Q: What does LDA give for Na4ZnCdS4(001) (space group I222, orthorhombic) (film thickness 10.9 Å)?
A: The electron affinity is 3.04 eV.

Task: estimate the PBEsol result for CuPt-ordered GaAlAs2(11-20) (film thickness 12.0 Å).
Answer: electron affinity 4.28 eV

Q: What does LDA give for rock-salt calcium telluride(110) (space group Fm-3m, cubic) (film thickness 11.1 Å)?
A: The electron affinity is 2.83 eV.
Experimentally, CaTe (Fm-3m) has an electron affinity of 3.53 eV (temperature dependence of conductivity and thermionic emission).

Task: estimate the optB88-vdW result for an ultrathin sheet of CdI2-type hafnium disulfide (2 layers thick).
Answer: electron affinity 5.39 eV

Task: estimate the HSEsol result for monoclinic hafnium oxide(001) (space group P21/c, monoclinic) (film thickness 5.2 Å) (remark: doubtful: the cells may differ in a second way, such as a distortion that only some of them made, so their differences needn't come from the stated change).
Answer: electron affinity 2.47 eV
In experiments on HfO2 (phase not stated), the electron affinity is 2.7 eV.

Task: estimate the PBE result for the (11-20) surface of InGaAl2N4 (space group P3m1) (8.1 Å film).
Answer: electron affinity 4.09 eV

Q: What does LDA give for an ultrathin sheet of orthorhombic tin selenide (space group Pnma, orthorhombic) (1-layer-thick film) (remark: doubtful: the k-points may have missed a band edge, or a crossing of bands)?
A: The electron affinity is 3.69 eV.
When SnSe (orthorhombic (GeS-type, Pnma)) is measured, the electron affinity is 4.03 eV ((100) face, photoemission plus optical absorption).

Q: What does PBEsol give for Cd3S2Se(100) (space group Imm2, orthorhombic) (film thickness 8.4 Å)?
A: The electron affinity is 4.34 eV.

Task: estimate the LDA result for an ultrathin sheet of MnReS4 (space group P-1, triclinic) (1-layer-thick film).
Answer: electron affinity 4.85 eV

Task: estimate the LDA result for the (010) surface of Pb2ZrTiO6 (space group Amm2) (12.0 Å film).
Answer: electron affinity 3.34 eV

Task: estimate the LDA result for TiGe2O6(001) (space group C2, monoclinic) (film thickness 5.8 Å).
Answer: electron affinity 5.02 eV

Task: estimate the PBE result for BeHg2Zn2Te5(11-20) (space group R3m, rhombohedral) (film thickness 8.8 Å).
Answer: electron affinity 4.03 eV

Task: estimate the PBE+D4 result for the (100) surface of HgZn2S2Se (space group Imm2) (7.9 Å film).
Answer: electron affinity 4.16 eV

Task: estimate the optB88-vdW result for an ultrathin sheet of boron nitride (space group Fmm2, orthorhombic) (4 layers thick).
Answer: electron affinity 2.24 eV
Experimentally, BN (cubic, F-43m) has an electron affinity of -0.3 eV.

Task: estimate the rSCAN result for the (010) surface of Si3Ge (space group Imm2) (19.3 Å film, hydrogen-capped).
Answer: electron affinity 3.96 eV

Q: What does BLYP give for Ga3As2Sb(010) (space group Cc, monoclinic) (film thickness 3.6 Å)?
A: The electron affinity is 3.18 eV.

Q: What does HSE06@PBE give for the (10-10) surface of HgTe (space group P3221) (11.0 Å film)?
A: The electron affinity is 4.06 eV.
When HgTe (F-43m) is measured, the electron affinity is 5.5 eV.

Task: estimate the LAK result for a sheet of Mo2SSe3 (space group P2/m) (3 layers) (remark: doubtful).
Answer: electron affinity 3.92 eV

Q: What does PBE give for a sheet of Hf3Se5Te?
A: The electron affinity is 4.89 eV.

Task: estimate the LDA result for the (11-20) surface of Ga2AlP3 (space group P3m1) (5.7 Å film).
Answer: electron affinity 5.36 eV

Q: What does HSE06@PBE give for CdBiS2Br(010) (space group C2/m, monoclinic) (film thickness 4.0 Å)?
A: The electron affinity is 3.66 eV.

Q: What does PBE+rVV10L give for an ultrathin sheet of BiSbTe3 (space group R3m, rhombohedral) (2 layers thick) (remark: doubtful)?
A: The electron affinity is 4.53 eV.

Task: estimate the r²SCAN result for AgGaNBr(11-20) (space group R3m, rhombohedral) (film thickness 6.6 Å).
Answer: electron affinity 4.77 eV

Q: What does PBE give for alpha-lithium gallate(11-20) (film thickness 8.7 Å)?
A: The electron affinity is 3.34 eV.

Q: What does PBE give for InAlAsBi(11-20) (space group R3m, rhombohedral) (film thickness 11.2 Å)?
A: The electron affinity is 4.18 eV.

Task: estimate the r2SCAN+D3(BJ) result for InGaP2(11-20) (space group P3m1, trigonal) (film thickness 10.0 Å).
Answer: electron affinity 3.81 eV

Task: estimate the PBE+D4 result for wurtzite boron phosphide(11-20) (space group P63mc, hexagonal) (film thickness 8.0 Å).
Answer: electron affinity 4.61 eV

Q: What does r2SCAN+D3(BJ) give for an ultrathin sheet of Ga2TeSe (space group Cm, monoclinic) (3 layers thick) (remark: doubtful)?
A: The electron affinity is 4.00 eV.

Task: estimate the PBE+D3(BJ) result for an ultrathin sheet of Sn2SSe3 (space group Pm, monoclinic) (1-layer-thick film) (remark: doubtful).
Answer: electron affinity 5.31 eV

Q: What does LDA give for a sheet of HfZrS2Se2 (space group P2/m) (1 layer)?
A: The electron affinity is 5.51 eV.

Task: estimate the PBE result for alpha-lithium aluminate(11-20) (space group R-3m, rhombohedral) (film thickness 5.7 Å).
Answer: electron affinity 2.49 eV

Q: What does HSE06 give for an ultrathin sheet of Pd3SeS5 (remark: doubtful)?
A: The electron affinity is 5.00 eV.